When indium gallium sulfide (InGaS2) (R3m) is calculated with PBE+D3(BJ), the effective mass of electrons is 0.16 m0.

When lithium niobium sulfide (Li3NbS4) (P-43m) (ε_biax = +2.25% in the (001) plane) is calculated with HSE06@PBE, the calculated direct gap E_g,dir is 4.346 eV.

We ran DFT (PBE) on SiPb (I-4m2) and found that its average DOS within approximately ±0.2 eV of the Fermi level is 0.488 states/eV per atom and its ⟨v_F⟩ is 11.65 10⁵ m/s.

When MnVAsBi (P3m1) (with the lattice vectors of MnVAsSb) is calculated with DFT (PBEsol), the average DOS within approximately ±0.2 eV of the Fermi level is 0.652 states/eV per atom, the ⟨v_F⟩ is 2.286 10⁵ m/s, the degree of spin polarisation around E_F is 4.89 % and the largest local magnetic moment (spin contribution) is 2.700 Bohr magnetons.

When lutetium scandium tantalum oxide (LuScTa2O8) (I-4) is calculated with DFT (PBE), the formation enthalpy is -3.20 eV/atom.

We ran DFT (r2SCAN) on Ti3Mn intermetallic (Pm-3m) (remark: doubtful: the cell is unstable against strain in DFT) and found that its elastic stiffness c11 is 97.32 GPa, its elastic stiffness c12 is 100.1 GPa and its elastic stiffness c44 is 76.89 GPa.

When zirconium carbide (Zr3C2) (R3m) is calculated with DFT (LDA) (remark: doubtful), the average DOS within approximately ±0.2 eV of the Fermi level is 0.382 states/eV per atom.

We ran rev-vdW-DF2 on copper tin oxide (CuSnO2) (P4mm) (ε_biax = -1.5% in the (001) plane) and found that its strain along the (001) plane normal is 5.572 %.

We ran DFT (PBE) on barium silver silicide (Ba2AgSi3) (Fddd) ([001] axis strained uniaxially by +2.4%) and found that its volume is 27.2 A^3/atom. When unstrained Ba2AgSi3 (Fddd) is measured, the volume is 26.30 Å³/atom (diffraction).

When Hf3Zr intermetallic (Pmm2) (ε_biax = +2.4% in the (010) plane) is calculated with DFT (PBEsol), the minimum optical phonon frequency ω_min at the Γ point (imaginary modes negative) is 58.24 cm⁻¹.

We ran DFT (r2SCAN) on tantalum niobium chromium nitride (TaNb4CrN6) (P3m1) ([11-20] axis strained uniaxially by +0.8%) and found that its calculated E_gap is 0.00 eV.

We ran DFT (LDA) on hafnium titanium nitride (Hf3Ti5N8) (P2/m) and found that its calculated E_gap is 0.00 eV.